## BaSrTi2O6 (Pmm2), at 9 GPa
PBEsol results
remark: without LO-TO splitting
ω_max(Γ): 773 1/cm

## Ga2Al3Sb5 (C2)
PBEsol results
lowest q = 0 optical phonon frequency ν_opt (minus sign if imaginary): 67.70 1/cm

## m-zirconium oxide, ε_biax = -1% in the (010) plane
rigid-ion Morse (force field) results
strain energy: 1.822 meV per atom
half-trace of the in-plane stress tensor (compression negative): -2.622 GPa

## Pb2HfTiO6 (P4mm), ε_biax = +1.5% in the (100) plane
PBE results
remark: doubtful
electron effective mass: 0.54 m₀

## Ba2SnPbO6 (P4/mmm)
PBE results
mass per unit volume: 7.400 g/cm^3
mean NN distance: 2.284 Å
lattice constant a: 4.273 Å
c: 8.560 Å
average nearest-neighbor distance at the 6-coordinate Sn site: 2.111 Å

## LiSrV2O6 (Cmmm)
PBE+U results
lattice constant a: 7.557 Å
cell length b: 7.639 Å
c: 3.852 Å

## anatase-type SnO2 (I41/amd)
optB88-vdW results
electron effective mass: 0.18 m₀
experiment: SnO2 (P42/mnm): electron mass 0.3 m_e (density-of-states)

## PbSrHf2O6 (Pmm2)
PBEsol results
relative energy vs. the P4/mmm polymorph: -19.14 meV per atom

## Zn3SSe2 (I-4m2)
PBEsol results
computed E_gap: 1.44 eV

## 2H-silicon carbide (P63mc), -1.2% [1-100] uniaxial strain
PBEsol results
computed E_gap: 1.99 eV
experiment: unstrained SiC (2H, P63mc): band gap 3.35 eV (indirect)

## CrTaN2 (P4/mmm)
SevenNet-0 (machine-learned potential) results
single-crystal elastic constant C44: 23.55 GPa
isotropic Poisson ratio (VRH): 0.431

## Al2Ga4P3As3 (P1)
r²SCAN results
cell volume per atom: 21.5 Å^3/atom

## cubic strontium fluoride (Fm-3m), ε_biax = -2.25% in the (001) plane
PBE0 results
computed E_gap: 9.88 eV

## MnFe3B4 (Pm)
PBE results
DOS within ~0.2 eV of E_F: 0.601 states/eV per atom
spin polarization around the Fermi energy: -67.96 %
largest local spin magnetic moment μ_spin: 1.673 μ_B

## Li2SbVO6 (R-3)
PBEsol results
hole effective mass (harmonic mean over directions): 1.838 m₀
Voigt–Reuss–Hill shear modulus: 99.27 GPa
Hill-averaged Young's modulus: 245.8 GPa
single-crystal elastic constant C11: 282.6 GPa
single-crystal elastic constant C12: 59.26 GPa

## Ta2MnFe (P4/mmm)
LAK results
DOS within ~0.2 eV of E_F: 0.520 states/eV per atom
spin polarization around the Fermi energy: 63.94 %
largest local spin magnetic moment μ_spin: 1.684 μ_B

## B2NAs (P-4m2), -1.5% strain along [001], no Poisson relaxation
PBE results
computed E_gap: 0.00 eV

## galena (lead sulphide) (Fm-3m), -0.75% [001] uniaxial strain
PBE results
remark: without LO-TO splitting
ω_max(Γ): 73 1/cm
experiment: unstrained PbS (Fm-3m): highest zone-centre phonon 65 cm⁻¹ (at 300 K)

## calcium titanium oxide (P4mm)
GW (G0W0 from PBE) results
computed E_gap: 3.99 eV
experiment: CaTiO3 (Pnma): band gap 3.4 eV (single crystal)

## SiGe3 (Cm)
MACE-MPA-0 (machine-learned potential) results
cell volume per atom: 22.5 Å^3/atom

## Hf2Zr2N3 (R3m), ε_biax = -0.8% in the (0001) plane
PET-OMat-S (machine-learned potential) results
cell volume per atom: 13.5 Å^3/atom

## Nb3WO8 (Immm), 10 GPa
PBEsol results
lattice constant a: 5.582 Å
cell length b: 6.896 Å
c: 6.915 Å
mass per unit volume: 7.368 g/cm^3
mean NN distance: 1.971 Å
shortest center-to-vertex distance in the Nb coordination polyhedron: 1.969 Å

## SiGe (P63/mmc)
GFN1-xTB (tight binding) results
DOS within ~0.2 eV of E_F: 0.469 states/eV per atom
mean magnitude of the group velocity on the Fermi surface: 6.433 10⁵ m/s
relative energy vs. the R3m polymorph: 380.2 meV per atom

## Na5Cl4Br (R-3m), -0.75% biaxial strain in the (0001) plane
PBEsol results
static dielectric constant: 5.9